DFT results

G0W0 with spin-orbit coupling gives AgO8V3 (space group #11) a computed bandgap of 1.82 eV. HSE predicts that NdBi2O4Cl (space group P4/mmm) (remark: 4f levels left out) has a computed bandgap of 2.22 eV. HSE gives La3BiO6 (space group C2/m) a computed bandgap of 4.06 eV. HSE gives cadmium tetraphosphide (CdP4) (space group #14) a computed bandgap of 0.95 eV. Measurements on it find a band gap of 0.91 eV.